DFT (r2SCAN) gives lanthanum yttrium oxide (space group P3m1, no. 156) a density ρ of 6.112 g/cm3, a mean nearest-neighbour distance of 2.329 angstrom, a unit-cell edge length a of 3.801 angstrom, a c of 5.990 angstrom and an Y-site bond length averaged over the 4 nearest neighbours of 2.237 angstrom.

PET-OMAD-S (machine-learned potential) predicts that Ge1 Si1 Ti1 Zr1 (space group Pm, no. 6) has a formation energy from the elements of -0.84 eV/atom.

MACE-MPA-0 (machine-learned potential) predicts that Hf1 N6 Ta3 W2 (space group Pmm2, no. 25) (remark: without LO-TO splitting) has a highest Γ-point phonon frequency of 527 1/cm.

DFT (PBE) predicts that LuTaO4 (space group Cmmm) has a volume per atom of 12.8 Å3/atom. In experiments on LuTaO4 (P2/c), the volume is 11.92 Å³/atom (diffraction).

DFT (PBEsol) predicts that defect chalcopyrite cadmium gallium telluride (under biaxial strain of -1% in the (100) plane) (remark: doubtful) has an electron effective mass of 0.30 m₀.

PBE+D3(BJ) predicts that Mo2 Nb1 Re1 S8 (space group P-6m2, no. 187) has a unit-cell edge length a of 3.203 angstrom, a c of 23.73 angstrom, a density ρ of 5.732 g/cm3, a mean nearest-neighbour distance of 2.413 angstrom, a distance from sulfur to the closest atom in its first coordination shell of 2.386 angstrom and a longest S bond length in the first coordination shell of 2.444 angstrom.

DFT (r2SCAN) gives Al4 Co3 Ni4 (space group P3m1, no. 156) a density of states N(E) averaged over approximately E_F ± 0.4 eV of 0.956 states/eV per atom.

DFT (PBEsol) gives K2NiF4-type C2S (space group I4/mmm, no. 139) ((110) biaxial strain, ε_∥ = +2%, ε_⊥ = 0) a static dielectric constant of 18.4.

PET-OMat-S (machine-learned potential) predicts that scandia (space group R-3c, no. 167) (-1% [1-100] uniaxial strain) has a lowest ω_opt(Γ) (< 0 if imaginary) of 190.1 1/cm.

SevenNet-0 (machine-learned potential) gives Bi1 Ho1 Pt1 (space group P42/mmc, no. 131) a volume per atom of 25.9 Å3/atom.

DFT (PBE) predicts that SmTiVFe10 (space group Imm2) has a formation energy from the elements of -0.07 eV/atom.

DFT (PBEsol) gives NaMo6Se8 (space group R-3) (+1% biaxial strain in the (10-10) plane) a c of 11.84 angstrom, a density ρ of 6.678 g/cm3, a mean nearest-neighbour distance of 2.543 angstrom, a distance from selenium to the closest atom in its first coordination shell of 2.496 angstrom, a longest Se bond length in the first coordination shell of 2.801 angstrom and a lattice strain perpendicular to the (10-10) planes of -1.228 %. Experiment gives unstrained NaMo6Se8 (R-3) a = 9.572, c = 11.716 Å (300 K, diffraction).

GW (G0W0@PBE) gives ordered GeS0.5Se0.5 (space group Pmc21, no. 26) a calculated E_g of 1.20 eV. Experimentally, GeS0.5Se0.5 (alloy, Pnma) has a band gap of 1.28 eV (optical absorption).

PBE+U gives Cr1 In2 Ni1 O6 (space group P21/c, no. 14) a formation energy from the elements of -1.79 eV/atom.

GW (G0W0@PBE) predicts that rock-salt MgS (space group Fm-3m) has a calculated E_g of 4.17 eV.

DFT (PBEsol) gives ordered Hf0.5Zr0.5Se2 (space group R-3m, no. 166) (under biaxial strain of -1.5% in the (0001) plane) a unit-cell edge length a of 4.873 angstrom, a c of 18.14 angstrom, a density ρ of 7.821 g/cm3, a mean nearest-neighbour distance of 2.670 angstrom, a distance from hafnium to the closest atom in its first coordination shell of 2.643 angstrom and a longest Hf bond length in the first coordination shell of 2.832 angstrom.

hybrid DFT (HSE06) predicts that TiSiO4 (space group Cmmm) has a calculated E_g of 2.65 eV.

PBE+D3(BJ) gives S1 Se1 Zr1 (space group P21/m, no. 11) a calculated minimum direct energy gap of 0.554 eV.

vdW-DF2 gives Ir3 O8 Ti1 (space group P2/m, no. 10) (+2% [001] uniaxial strain) a density of states N(E) averaged over approximately E_F ± 0.4 eV of 0.457 states/eV per atom, an E_strain of 1.522 meV atom⁻¹ and a uniaxial tensile stress (negative in compression) of 2.047 GPa.

rigid-ion Morse (force field) gives ordered Zr0.25Ti0.75O2 (space group C2/m, no. 12) (under biaxial strain of -1% in the (001) plane) an E_strain of 2.688 meV atom⁻¹ and an average in-plane stress (tensile positive) of -3.942 GPa.

DFT (PBE) gives zinc-blende ZnS (space group F-43m) a total energy with respect to the P63mc structure (form 1) of -1.45 meV atom⁻¹.

DFT (r2SCAN) predicts that Al2 As1 Bi1 (space group P-4m2, no. 115) has an electron effective mass of 0.07 m₀.

DFT (PBE) predicts that ordered Zr0.75Ti0.25S2 (space group Amm2, no. 38) (remark: doubtful) has an orientationally averaged effective hole mass (harmonic average) of 0.441 m₀.

DFT (PBE) predicts that cubic PbTiO3 (space group Pm-3m) has a calculated minimum direct energy gap of 1.649 eV.

LAK gives Al2 In3 N6 Sc1 (space group P31m, no. 157) a formation energy from the elements of -0.85 eV/atom.

HSE06@PBE gives C4 Pb1 Si3 (space group Cm, no. 8) (in the unit cell of SnSi3C4) a calculated minimum direct energy gap of 2.665 eV.

DFT (PBEsol) predicts that Al1 As1 Ga1 P1 (space group Pm, no. 6) has an electron effective mass of 0.30 m₀.

PBE+D3(BJ) predicts that ordered Sn0.5Si0.5O2 (space group C2, no. 5) has an electron effective mass of 0.66 m₀.

PBE+D3(BJ) gives Hf2 Se6 Zr1 (space group P-3m1, no. 164) (under biaxial strain of -2.4% in the (0001) plane) a lattice strain perpendicular to the (0001) planes of 0.928 %.

DFT (r2SCAN) gives AgScPBr (space group R3m) a volume per atom of 22.9 Å3/atom.

DFT (r2SCAN) gives Cu1 I4 Na3 (space group P-43m, no. 215) a G_H of 2.86 GPa, an E_VRH of 8.10 GPa, an elastic modulus C11 of 18.68 GPa, an elastic modulus C12 of 14.44 GPa and an elastic modulus C44 of 3.50 GPa.

DFT (PBEsol) predicts that wurtzite gallium(III) nitride (space group P63mc, no. 186) has a G_H of 107.2 GPa, an E_VRH of 270.4 GPa, an elastic modulus C11 of 344.5 GPa, an elastic modulus C12 of 128.2 GPa and an elastic modulus C13 of 92.81 GPa. In the lab, it shows a shear modulus of 123 GPa (isotropic average of measured elastic constants), a Young's modulus of 308 GPa (single crystal), a C11 of 390 GPa (wurtzite, single crystal, bulk), a C12 of 145 GPa (298 K) and a C13 of 106 GPa (wurtzite).